Simulation summary

## ZrSnS3Se (P3m1), P = 4.5 GPa
GW (G0W0 from PBE) results
calculated band gap: 0.78 eV

## K2BiAsSnS6 (P3), +2% (0001) biaxial strain
DFT (r2SCAN) results
CBM effective mass: 0.66 m₀

## FePtNi6 (Cmcm), +1.5% biaxial strain in the (010) plane
rVV10 results
density of states within about 0.4 eV of the Fermi energy: 1.200 states/eV per atom
DOS spin polarization near EF: -51.58 %
largest local spin magnetic moment μ_spin: 2.851 Bohr magnetons

## NaCrSe2 (R-3m), -0.75% uniaxial strain along [1-100]
DFT-PBEsol results
largest local spin magnetic moment μ_spin: 2.789 Bohr magnetons
strain energy per atom: 0.367 meV/atom
tension-positive uniaxial stress: -0.676 GPa
experiment: unstrained NaCrSe2 (R-3m): ordered moment 2.3 μB (for Cr, neutron diffraction)

## SrPbTi2O6 (Amm2)
hybrid DFT (HSE06) results
calculated band gap: 3.59 eV
experiment: Pb0.5Sr0.5TiO3 (alloy): optical gap 3.55 eV (film)

## rhombohedral Sb (R-3m)
DFT-PBEsol results
volume per atom: 29.9 Å³ per atom
experiment: volume 30.14 Å³/atom (diffraction)

## Sr2RuSnO6 (C2/m), under uniaxial strain of -1% in the [100] direction
SevenNet-l3i5 (machine-learned potential) results
strain energy per atom: 0.627 meV/atom
tension-positive uniaxial stress: -1.504 GPa

## ordered Sn0.25Ge0.75 (P3m1), under uniaxial strain of +0.5% in the [0001] direction
GFN1-xTB (tight binding) results
strain energy per atom: 0.169 meV/atom
tension-positive uniaxial stress: 0.389 GPa

## Nb4MoN5 (R-3m), P = 20 GPa
SevenNet-l3i5 (machine-learned potential) results
volume per atom: 10.2 Å³ per atom

## MoO2Se (P4/mmm)
DFT-PBE results
density of states within about 0.2 eV of the Fermi energy: 0.182 states/eV per atom
average electron speed at the Fermi level: 4.683 10⁵ m/s
G_Hill: 71.66 GPa
E_Hill: 183.3 GPa
c11: 456.8 GPa
c12: 34.72 GPa

## α-elemental magnesium, P = 1.5 GPa
RPBE results
remark: doubtful
average electron speed at the Fermi level: 9.082 10⁵ m/s

## ordered CsTlBr0.5Cl2.5 (I4mm), under uniaxial strain of -3.6% in the [100] direction, other dimensions fixed
DFT-PBEsol results
strain energy per atom: 4.631 meV/atom
tension-positive uniaxial stress: -1.161 GPa